Computed values

Formula & Space group & Case & Method & Result & observed \\
\hline
zinc-blende CdS & - & +1% (110) biaxial strain & DFT-PBEsol & atomic volume 25.0 Å3/atom & unstrained CdS (F-43m): volume 24.81 Å³/atom (diffraction) \\
Hf2SiC & P63/mmc & - & MS2 & E$_f$ -0.79 eV atom⁻¹ & - \\
Ti8CO & Fm-3m & - & DFT-r2SCAN & near-Fermi-level density of states (DOS, window half-width ≈ 0.4 eV) 0.987 states/eV per atom; highest Γ-point phonon frequency of the simulation cell 631.2 cm⁻¹; E$_{mix}$ (ref. Ti$_4$O and Ti$_4$C, both Pm-3m) -26.86 meV/atom & - \\
PbSnSTe & P2/m & - & DFT-HSE06 & calculated VBM–CBM gap 0.20 eV & - \\
Cu2GeS2Se & Imm2 & - & DFT-PBEsol & E$_f$ -0.33 eV atom⁻¹ & - \\
AgSiF6 & P-1 & - & TASK & near-Fermi-level density of states (DOS, window half-width ≈ 0.2 eV) 0.678 states/eV per atom & - \\
CaV$_2$O$_6$ & C2/m & -1.5% (001) biaxial strain & DFT-HSE06 & calculated VBM–CBM gap 4.53 eV & - \\
MoRh5 & P-62m & - & DFT-r2SCAN & E$_f$ -0.17 eV atom⁻¹ & - \\